DFT results

## intermetallic WGa2 (R-3m, no. 166)
r2SCAN results
lowest zone-centre optic mode frequency (negative when imaginary): 100.3 cm^-1

## wurtzite-stannite Cu2CdSiSe4, uniaxially strained by +3% along [010]
r2SCAN results
lowest zone-centre optic mode frequency (negative when imaginary): 41.54 cm^-1

## indium aluminum nitride (InAl2N3) (P-3m1, no. 164), uniaxially strained by +0.8% along [11-20]
HSE06 results
computed bandgap energy: 3.75 eV

## Ge3Si11 (I-4m2, no. 119)
PET-OMat-S (machine-learned potential) results
elastic stiffness c44: 69.23 GPa
Poisson's ratio (Hill): 0.212
Vickers hardness HV from an empirical formula: 8.696 GPa
longitudinal sound speed in the polycrystalline material: 7.284 km/s
polycrystalline transverse sound velocity: 4.402 km/s
elastic-constant Debye temperature TD: 524.9 K

## ordered PdSe0.75S1.25 (P3m1, no. 156)
rVV10 results
average DOS within approximately ±0.4 eV of the Fermi level: 0.387 states/eV per atom
Voigt–Reuss–Hill shear modulus: 28.10 GPa
Young's modulus E in the Hill approximation: 73.12 GPa
highest Γ-point phonon frequency of the simulation cell: 291.4 cm^-1
energy of mixing ΔE_mix (reference states: PdSe2 and PdS2, both in space group P-3m1): 3.124 meV atom⁻¹
Poisson's ratio (Hill): 0.301

## ordered Mg0.4Cd0.6S (R3m, no. 160), at 1 gigapascals
r²SCAN+D4 results
mean clamped-ion dielectric constant: 4.707
zero-frequency electronic refractive index (directional average): 2.170
ne − no: -0.012

## Sr2Al2Si2PN5 (P1, no. 1)
r2SCAN results
formation energy per atom: -1.24 eV/atom

## MgLu3O (Pm-3m)
MACE-MPA-0 (machine-learned potential) results
Poisson's ratio (Hill): 0.300
longitudinal sound speed in the polycrystalline material: 3.867 km/s
polycrystalline transverse sound velocity: 2.068 km/s
elastic-constant Debye temperature TD: 247.3 K

## intermetallic CoAl2 (P-62m, no. 189)
PET-OMat-S (machine-learned potential) results
Voigt–Reuss–Hill shear modulus: 65.46 GPa
Young's modulus E in the Hill approximation: 169.2 GPa
elastic stiffness c11: 242.2 GPa
elastic stiffness c12: 110.8 GPa
elastic stiffness c13: 84.32 GPa
elastic stiffness c33: 192.9 GPa

## Li2CdSiSe2STe (Cm, no. 8), +1.6% (001) biaxial strain
r2SCAN results
computed bandgap energy: 1.91 eV

## rubidium thorium tin sulfide (Rb2ThSnS4) (P2/m, no. 10)
PET-MAD-S 1.6 (machine-learned potential) results
bulk modulus: 37 GPa

## potassium lithium antimonide (K2LiSb) (F-43m, no. 216)
MVS results
CBM effective mass: 0.22 m0

## AgNCO (Cmcm, no. 63), +2% biaxial (100) strain at constant perpendicular cell length
rVV10 results
E_strain: 2.636 meV atom⁻¹
mean in-plane stress σ∥ (positive = tensile): 1.236 GPa

## cadmium mercury zinc telluride (Cd3HgZn2Te6) (P3m1, no. 156), at 0.5 gigapascals
Stillinger-Weber (force field) results
lowest zone-centre optic mode frequency (negative when imaginary): 22.88 cm^-1

## ScGaAl2N4 (P2/m)
LDA results
computed lowest direct bandgap: 1.752 eV

## yttrium scandium indium nitride (YScIn2N4) (P2/m, no. 10), -1.2% (001) biaxial strain
PET-OMat-S+D3(BJ) (machine-learned potential) results
average volume per atom: 12.5 A^3/atom

## intermetallic NiPd2In3 (P-3m1, no. 164)
r²SCAN+rVV10 results
average volume per atom: 16.5 A^3/atom

## sodium scandium bismuth oxide (NaScBi2O6) (R3, no. 146), -3% (0001) biaxial strain
r2SCAN results
average volume per atom: 13.7 A^3/atom

## hafnium tungsten molybdenum selenide (HfWMo2Se8) (C2, no. 5)
r²SCAN+rVV10 results
remark: without LO-TO splitting
ω_max(Γ): 297 cm^-1

## Sn3S2Se4 (P-3m1, no. 164), +3% (0001) biaxial strain
r²SCAN+D3(BJ) results
lowest zone-centre optic mode frequency (negative when imaginary): 20.53 cm^-1

## GaGe2Sb (I-42d, no. 122)
r2SCAN results
lowest zone-centre optic mode frequency (negative when imaginary): 64.73 cm^-1
lattice thermal conductivity at 300 K, averaged over x, y and z: 21.11 W m⁻¹ K⁻¹
κ_lat ⊥ c at 300 K: 21.14 W m⁻¹ K⁻¹
c-axis lattice thermal conductivity at 300 K: 21.05 W m⁻¹ K⁻¹
average lattice thermal conductivity of the isotopically pure crystal at 300 K: 22.02 W m⁻¹ K⁻¹

## magnesium cobalt arsenide (Mg2Co3As) (R-3m, no. 166)
rev-vdW-DF2 results
formation energy per atom: -0.20 eV/atom

## intermetallic RhPt2Pd (P4/mmm, no. 123)
HSE06 results
formation energy per atom: -0.03 eV/atom

## ZnCdHgAsI3 (Pm, no. 6)
r2SCAN results
remark: doubtful
mean clamped-ion dielectric constant: 5.913
zero-frequency electronic refractive index (directional average): 2.432

## RuPt2Al4 (R-3m), +2% uniaxial strain along [0001], other dimensions held
PET-OMAD-S (machine-learned potential) results
lowest zone-centre optic mode frequency (negative when imaginary): 94.16 cm^-1

## intermetallic MgZrCuZn (F-43m, no. 216)
vdW-DF3-opt1 results
average DOS within approximately ±0.2 eV of the Fermi level: 0.410 states/eV per atom
average Fermi velocity: 5.982 10⁵ m/s

## BiPTe2I2 (Pm, no. 6)
LDA results
remark: without LO-TO splitting
ω_max(Γ): 272 cm^-1

## calcium zinc oxide (CaZn7O8) (P3m1, no. 156), +1.5% (10-10) biaxial strain
AM05 results
computed bandgap energy: 1.06 eV

## chalcopyrite CuGaTe2 (I-42d, no. 122)
HISS+SOC results
average volume per atom: 27.3 A^3/atom

## ZrTaS4 (Cm)
rVV10 results
average DOS within approximately ±0.2 eV of the Fermi level: 0.890 states/eV per atom
Voigt–Reuss–Hill shear modulus: 19.97 GPa
Young's modulus E in the Hill approximation: 52.45 GPa
Poisson's ratio (Hill): 0.313

## A15 Ta3Au
r²SCAN+rVV10 results
average volume per atom: 17.5 A^3/atom
expt.: volume = 17.78 Å³/atom (diffraction)

## intermetallic Ta3VPt4Al4 (P-43m, no. 215)
PET-OMat-S (machine-learned potential) results
polycrystalline transverse sound velocity: 2.489 km/s
elastic-constant Debye temperature TD: 315.3 K